r2SCAN+rVV10 gives C4H2Cl2N2S (#14) a mean Bader basin volume (C) of 9.0 Å³, a mean Bader basin volume (H) of 5.9 Å³, a mean Bader basin volume (N) of 14.8 Å³, a mean Bader basin volume (S) of 19.7 Å³ and a mean Bader basin volume (Cl) of 28.8 Å³. r2SCAN predicts that Al8Ca3Ba (#160) has a field gradient Vzz (Ba) of -1.56 ×10²¹ V/m², a field gradient's asymmetry (Ba) of 0.00, a quadrupole coupling size (Ba) of 8.93 MHz and a highest NQR line (Ba) of 4.46 MHz. r2SCAN predicts that ZnRhLa3 (#12) has an interband ε2 (0.5 eV) of 75, an interband ε2 (0.75 eV) of 56, an interband ε2 (1 eV) of 45, an interband ε2 (1.25 eV) of 39, an interband ε2 (1.5 eV) of 29 and an interband ε2 (2 eV) of 20. r2SCAN predicts that MgZrNiRh (F-43m) has a states at the Fermi level per eV per atom of its element (Zr 4d) of 0.69, a states at the Fermi level per eV per atom of its element (Ni 3d) of 0.71 and a states at the Fermi level per eV per atom of its element (Rh 4d) of 0.48. r2SCAN+rVV10 predicts that Rb6H2ICl3 (#12) has a distance to the next valence band of 0.00 eV. r2SCAN+rVV10 predicts that PbUTe2O8 (P21/c) has a volume of 15.4 Å³/atom. Experiment gives it a volume of 15.80 Å³/atom (diffraction). r2SCAN predicts that Sn3Pt4PdCa2 (#115) has a mean interband ε2 from 800 to 2500 nm of 38. r2SCAN+U+rVV10 predicts that NaCaVCl6 (P-31c) has a calculated least direct gap of 1.63 eV. r2SCAN predicts that Mn6VGe (#123) has an electrons per atom (filled shells, V 3d) of 4.0, a band centre from the Fermi level (filled shells, V 3d) of -2.05 eV, an electrons per atom (filled shells, Mn 3d) of 5.6, a band centre from the Fermi level (filled shells, Mn 3d) of -3.36 eV, an electrons per atom (filled shells, Ge 4s) of 1.6 and a band centre from the Fermi level (filled shells, Ge 4s) of -9.45 eV. r2SCAN predicts that Al7AuSr2 (#99) has a nearest neighbours (Au–Al) of 2.57 Å, a nearest neighbours (Al–Al) of 2.64 Å and a nearest neighbours (Sr–Al) of 3.30 Å. r2SCAN shifted to the HSE06 gap + SOC predicts that BiNa2IO6 (#14) has a refractive index at long wavelengths of 2.12, an electronic permittivity of 4.51, a refractive index at 589 nm of 2.24, a birefringence at long wavelengths of 0.022, a birefringence at 589 nm of 0.028 and a Abbe number of 11. r2SCAN predicts that PtNi2La (#166) has a mean Bader charge (La) of 1.54 e, a mean Bader charge (Ni) of -0.22 e and a mean Bader charge (Pt) of -1.10 e.